formula  symmetry  system  method  remark  result  lab value
InAl2NP2  Imm2, #44  -  r2SCAN  -  volume per atom 18.3 Å^3/atom  -
Pt3Ni  Pmmm  (110) surface, 8.8 Å film  r2SCAN  -  surface formation energy 1.65 J/m^2  -
Ba4ZnAl  P4/mmm, #123  neutral point defect Al_i, 24-atom supercell  HSEsol  -  DOS within ~0.4 eV of EF 0.762 states/eV per atom  -
ordered GeS0.5Se0.5  Pmc2_1, #26  two-dimensional crystal, 3 layers thick  rev-vdW-DF2  doubtful  ionization energy 4.91 eV  GeS0.5Se0.5 (alloy, Pnma): ionisation energy = 5.6 eV (XPS)